Computed values

defect chalcopyrite CdAl2Te4
functional: r2SCAN+rVV10
bulk modulus B: 33 GPa

V-Pd compound V7Pd [Im-3m]
functional: DFT (r2SCAN)
bulk modulus B: 205 GPa

LaNi2GeSb [P4/nmm]
functional: r2SCAN+rVV10
bulk modulus B: 114 GPa

Hf4CuSi4 [C2/m]
functional: DFT (r2SCAN)
bulk modulus B: 162 GPa

DyMgPd [P-62m]
functional: DFT (r2SCAN)
bulk modulus B: 77 GPa

Ti3MoNi [Cmcm]
functional: DFT (r2SCAN)
bulk modulus B: 159 GPa

Cs2HgAsI6 [Fm-3m]
functional: r2SCAN+rVV10
bulk modulus B: 23 GPa

Bi3W2AsO12 [P1]
functional: DFT (r2SCAN)
bulk modulus B: 55 GPa

ThGeS [I4/mmm]
functional: DFT (r2SCAN)
bulk modulus B: 105 GPa

Hf-Rh-Hg compound Hf4RhHg [P4/mmm]
functional: DFT (r2SCAN)
bulk modulus B: 137 GPa

scheelite ZrGeO4
functional: DFT (r2SCAN)
bulk modulus B: 228 GPa
experiment: bulk modulus 238 GPa (high-pressure angle-dispersive powder X-ray diffraction)

lithium nickel aluminum oxide (Li2Ni3AlO6) [C2]
functional: r2SCAN+U
bulk modulus B: 165 GPa

BaLaF5 [C2/c]
functional: DFT (r2SCAN)
bulk modulus B: 65 GPa

Mg-Cu-Zn compound Mg2Cu3Zn [R-3m]
functional: DFT (r2SCAN)
bulk modulus B: 98 GPa

barium platinum germanide (BaPt5Ge2) [Immm]
functional: DFT (r2SCAN)
bulk modulus B: 144 GPa

MgZn2Se3 [Imm2]
functional: r2SCAN+rVV10
bulk modulus B: 61 GPa